{"compound": "orthorhombic Ti2SiGe", "space_group": "Pmmm", "method": "PBEsol", "minimum optical phonon frequency ω_min at the Γ point (imaginary modes negative) [cm-1]": 91.17}
{"compound": "HfTi2NiSi4", "space_group": "Pm", "method": "PBE", "remark": "doubtful: it includes the strain energy of another functional's geometry", "ΔE_f [eV per atom]": -0.52}
{"compound": "AgCuCl2", "space_group": "P3m1", "method": "PET-OMAD-S (machine-learned potential)", "mean atomic volume [Å³ per atom]": 21.2}
{"compound": "TaSn2Se6", "space_group": "P-3m1", "system": "+3% biaxial strain in the (0001) plane", "method": "PBE+D3(BJ)", "N(E) within ~0.2 eV of E_F [states/eV per atom]": 0.304, "total energy per atom referenced to zero strain [meV/atom]": 17.08, "direction-averaged in-plane stress σ_ip (positive for tension) [GPa]": 3.586}
{"compound": "cubic SnSi7", "space_group": "P-43m", "method": "PBE", "mean atomic volume [Å³ per atom]": 22.1}
{"compound": "hexagonal MoWSe2Te2", "space_group": "P-6m2", "system": "ε = +2.25% along [1-100], all other strain components zero", "method": "rVV10", "calculated minimum vertical band gap [eV]": 0.583}
{"compound": "tetragonal GaGe", "space_group": "I-4m2", "method": "PBEsol", "theoretical density [g/cm3]": 6.469, "mean nearest-neighbour (NN) spacing [Å]": 2.651, "unit-cell edge length a [Å]": 5.115, "lattice constant c [Å]": 2.793, "average of the 6 shortest interatomic distances from the Ga site [Å]": 2.699}
{"compound": "rhombohedral SbFeO3", "space_group": "R3m", "method": "LDA", "ΔE_f [eV per atom]": -1.47}
{"compound": "YAlO3", "space_group": "I4/mcm", "method": "PBE", "remark": "doubtful: it includes the strain energy of another functional's geometry", "ΔE_f [eV per atom]": -3.23, "observed": "YAlO3 (perovskite, Pnma): formation enthalpy = -1813.4 kJ/mol (298 K)"}
{"compound": "Pb2FeNbO6", "space_group": "P4/mmm", "system": "-1.6% biaxial strain in the (001) plane", "method": "r2SCAN", "calculated band gap [eV]": 0.00, "observed": "unstrained PbFe0.5Nb0.5O3 (perovskite, Cm): band gap = 2.67 eV (ceramic)"}
{"compound": "ZrSnS4", "system": "nanosheet", "method": "HSE06@PBE", "E_vac − E_VBM [eV]": 7.12}
{"compound": "hexagonal SnSiC2", "space_group": "P63mc", "method": "SevenNet-l3i5 (machine-learned potential)", "ΔE_f [eV per atom]": 0.41}
{"compound": "tetragonal In2PAs", "space_group": "P-4m2", "method": "PBEsol", "unit-cell edge length a [Å]": 4.226, "lattice constant c [Å]": 5.963, "theoretical density [g/cm3]": 5.233, "mean nearest-neighbour (NN) spacing [Å]": 2.572, "shortest In–neighbor distance in the first coordination shell [Å]": 2.558, "longest In–X distance (X = first-shell neighbor) [Å]": 2.614}
{"compound": "monoclinic CdSnSeTe", "space_group": "Pm", "method": "rev-vdW-DF2", "ΔE_f [eV per atom]": -0.37}
{"compound": "trigonal GaBN2", "space_group": "P3m1", "method": "r2SCAN", "theoretical density [g/cm3]": 5.219, "mean nearest-neighbour (NN) spacing [Å]": 1.653, "unit-cell edge length a [Å]": 2.887, "lattice constant c [Å]": 4.786, "average of the 4 shortest interatomic distances from the B site [Å]": 1.688}
{"compound": "orthorhombic BiSbO4 (bismuth antimonate)", "space_group": "Cmmm", "method": "r2SCAN", "theoretical density [g/cm3]": 7.655, "mean nearest-neighbour (NN) spacing [Å]": 2.046, "unit-cell edge length a [Å]": 7.138, "length of lattice vector b [Å]": 7.343, "lattice constant c [Å]": 3.267, "average of the 6 shortest interatomic distances from the Sb site [Å]": 2.029}
{"compound": "tetragonal GaYN2", "space_group": "P-4m2", "method": "PBE", "mean atomic volume [Å³ per atom]": 15.0}
{"compound": "corundum-type rhodium sesquioxide", "system": "ε_biax = +1.6% in the (0001) plane, all other strains zero", "method": "r2SCAN", "remark": "without LO-TO splitting", "highest Γ-point phonon frequency [cm-1]": 591}
{"compound": "Mo3S4Se2", "system": "nanosheet, isotropic in-plane strain of -1%", "method": "LDA", "remark": "doubtful", "CBM depth below vacuum [eV]": 4.42}
{"compound": "tetragonal NbZrSr2O6", "space_group": "P4/mmm", "method": "PBE", "N(E) within ~0.2 eV of E_F [states/eV per atom]": 0.215}
{"compound": "orthorhombic Mo2WN3", "space_group": "Cmc21", "system": "(001) in-plane biaxial strain of +1.5%", "method": "r2SCAN", "mean atomic volume [Å³ per atom]": 10.3}
{"compound": "YSc2BN4", "space_group": "I4/mmm", "method": "PBEsol", "minimum optical phonon frequency ω_min at the Γ point (imaginary modes negative) [cm-1]": -509.1}
{"compound": "tetragonal Zr2SrBaO6", "space_group": "P4/mmm", "system": "under uniaxial strain of +1.6% in the [001] direction", "method": "r2SCAN", "mean atomic volume [Å³ per atom]": 14.7}
{"compound": "monoclinic Ni2Ti2ZrSi3", "space_group": "Pm", "method": "vdW-DF", "N(E) within ~0.2 eV of E_F [states/eV per atom]": 1.040}
{"compound": "monoclinic V6Li3O13", "space_group": "C2/m", "method": "PBE+U", "mean atomic volume [Å³ per atom]": 11.1, "observed": "volume = 10.53 Å³/atom (295 K, diffraction)"}
{"compound": "K2NiF4-type barium orthoplumbate", "method": "PBEsol", "minimum optical phonon frequency ω_min at the Γ point (imaginary modes negative) [cm-1]": 68.91, "relative permittivity ε_r (electronic contribution, averaged over directions)": 5.138, "static refractive index n(0) averaged over directions": 2.267}
{"compound": "HfNiSi", "space_group": "F-43m", "system": "+2.25% uniaxial strain along [001], other dimensions held", "method": "PET-OMat-S (machine-learned potential)", "total energy per atom referenced to zero strain [meV/atom]": 6.997, "uniaxial stress (tension positive) [GPa]": 6.008}
{"compound": "monoclinic Zn2Mg5O7", "space_group": "C2/m", "method": "r2SCAN", "unit-cell edge length a [Å]": 9.457, "length of lattice vector b [Å]": 4.221, "lattice constant c [Å]": 6.672, "theoretical density [g/cm3]": 4.588, "mean nearest-neighbour (NN) spacing [Å]": 2.098, "angle β between the conventional lattice vectors a and c [°]": 98.03}
{"compound": "monoclinic SnSiGe8C2", "space_group": "Cm", "system": "(010) in-plane biaxial strain of +0.8%", "method": "PBE", "N(E) within ~0.4 eV of E_F [states/eV per atom]": 0.101}
{"compound": "trigonal MgHgSe2", "space_group": "P3m1", "method": "PBE", "remark": "without LO-TO splitting", "highest Γ-point phonon frequency [cm-1]": 261}
{"compound": "hexagonal Ru6LaDyC4", "space_group": "P6/mmm", "system": "(11-20) in-plane biaxial strain of +1.2%", "method": "PBE", "unit-cell edge length a [Å]": 5.566, "lattice constant c [Å]": 5.885, "theoretical density [g/cm3]": 10.15, "mean nearest-neighbour (NN) spacing [Å]": 2.290, "shortest C–neighbor distance in the first coordination shell [Å]": 2.154, "longest C–X distance (X = first-shell neighbor) [Å]": 2.207}
{"compound": "MgZnO2", "space_group": "P3m1", "system": "+1.2% biaxial strain in the (0001) plane", "method": "GW (G₀W₀@PBE)", "calculated band gap [eV]": 3.32, "observed": "Mg0.5Zn0.5O (alloy): band gap = 4.5 eV (film, metastable solid solution)"}